Calculated properties

L12 ScPt3 [Pm-3m], (111) surface, 9.2 Å film / rev-vdW-DF2 / work function 5.16 eV
NiAg2Cu2Al5 [Cm], (010) surface, 4.1 Å film / r2SCAN / work function 4.51 eV
RhCo2 [P-3m1], (10-10) surface, 11.3 Å film / PBEsol / work function 4.44 eV
In3AsP2 [P4mm], (110) surface, 5.6 Å film / PBEsol / work function 4.76 eV
orthorhombic NiSi [Pmmn], (010) surface plane, film 8.1 angstroms in thickness / PBEsol / work function 4.95 eV [experiment: NiSi (Pnma): work function = 4.84 eV (approximate value)]
hexagonal HfTaN2 [P-6m2], (11-20) surface plane, film 7.5 angstroms in thickness / r2SCAN / work function 4.21 eV
trigonal CdNiO2 [P3m1], (11-20) surface plane, film 6.5 angstroms in thickness / LDA / work function 4.99 eV
graphite (C) [P6_3/mmc], ultrathin sheet, layer number N = 1 / vdW-DF2 (remark: doubtful) / work function 4.51 eV [experiment: C (graphene, P63/mmc): work function = 4.39 eV (monolayer, threshold X-PEEM)]